First-principles data

| formula | symmetry | case | lab value | method | remark | result |
|---|---|---|---|---|---|---|
| ordered Al0.25In0.75As0.25Sb0.75 | R3m | - | - | DFT-PBEsol | doubtful: the gap is so narrow that the bands may be crossed or inverted | calculated smallest direct gap 0.115 eV |
| Zr2HfO6 (zirconium hafnium oxide) | I4/mmm | at 6 gigapascals | - | DFT-r2SCAN | - | change in volume -2.143 % |
| scheelite-type KTcO4 | - | at 9 gigapascals | KTcO4 (I41/a) at ambient pressure: volume 16.99 Å³/atom (diffraction) | DFT (LDA) | - | volume 13.0 Å³/atom |
| ZrTiSiGe | Pmmm | - | - | DFT-PBEsol | - | formation energy -0.59 eV/atom |
| Ba2SnTiO6 (barium tin titanium oxide) | Amm2 | +3% strain applied along the [010] axis | - | DFT-PBEsol | - | volume 13.8 Å³/atom |
| GeZrO4 | Pmmn | - | - | DFT (LDA) | - | mean electron effective mass 0.29 m_e |
| K4NiV2O6 (potassium nickel vanadium oxide) | C2/m | - | - | DFT-r2SCAN | - | net magnetic moment 0.00 μB/atom |
| NaAgS (sodium silver sulfide) | Pnma | at 8 gigapascals | - | DFT-r2SCAN | - | lattice constant a 6.709 Å; lattice constant b 3.936 Å; lattice constant c 7.713 Å; density 5.313 g/cm³; mean distance to the nearest neighbour 2.581 Å |
| Al5NP2As2 | R3m | - | - | DFT-PBE | - | density 3.040 g/cm³; mean distance to the nearest neighbour 2.264 Å; lattice constant a 3.816 Å; lattice constant c 46.86 Å; mean distance from the Al site to its first shell of neighbours 2.332 Å |
| MoReS4 (molybdenum rhenium sulfide) | Cm | -2.4% strain applied along the [010] axis | - | PBE+D3(BJ) | - | lattice constant a 12.26 Å; lattice constant b 3.044 Å; lattice constant c 5.488 Å; density 6.737 g/cm³; mean distance to the nearest neighbour 2.385 Å; shortest distance from S to its first shell of neighbours 2.375 Å |
| InBiS2 (indium bismuth sulfide) | P3m1 | - | - | DFT-PBE | - | hole mass (harmonic mean over directions) 0.581 m_e |
| Na2NiO2 | I4/mmm | - | - | DFT-PBEsol | not the ground state | largest spin moment on one atom 1.234 μB |
| SnS2 | - | sheet | - | DFT-PBEsol | without LO-TO splitting | highest zone-center phonon frequency 358 cm-1 |
| WSSe | - | sheet | - | DFT-PBEsol | doubtful | electron affinity 3.88 eV |
| cubic AlN | F-43m | - | - | DFT-PBE | - | energy relative to the wurtzite structure 20.80 meV/atom |
| SrPbZrTiO6 | Pmm2 | - | - | DFT-PBEsol | - | hole mass (harmonic mean over directions) 0.550 m_e |
| Ag2CdIn | Pmm2 | - | - | DFT-PBE | - | volume 20.2 Å³/atom |
| thiospinel CoNi2S4 | Fd-3m | +1% biaxial strain in the (100) plane | - | PET-MAD-S 1.6 (machine-learned potential) | - | energy relative to the unstrained cell 1.908 meV/atom; mean in-plane stress, positive in tension 2.064 GPa |
| La5Si3 (lanthanum silicide) | I4/mcm | - | - | DFT-r2SCAN | - | density of states within about 0.4 eV of the Fermi level 0.849 states/eV per atom |
| matlockite-type CaFCl | - | at 10 gigapascals | CaFCl (P4/nmm) at ambient pressure: volume 17.23 Å³/atom (diffraction) | DFT-PBEsol | - | volume 14.8 Å³/atom |
| Na4H3F | P4/mmm | - | - | DFT-r2SCAN | - | volume 13.2 Å³/atom |
| ordered Sn0.4375Ge0.1875Si0.375 | Pm | (010) biaxial strain, ε = +3% | - | DFT-r2SCAN | - | lattice constant a 7.555 Å; lattice constant b 4.105 Å; lattice constant c 14.36 Å; density 4.538 g/cm³; mean distance to the nearest neighbour 2.562 Å; shortest distance from Ge to its first shell of neighbours 2.515 Å |
| paraelectric LiNbO3 | - | - | - | SCAN | doubtful | mean electron effective mass 0.63 m_e |
| Ag-In compound AgIn | R-3m | (0001) biaxial strain, ε = +1% | - | r²SCAN+rVV10 | - | density of states within about 0.2 eV of the Fermi level 0.325 states/eV per atom; mean Fermi velocity 12.63 10⁵ m/s |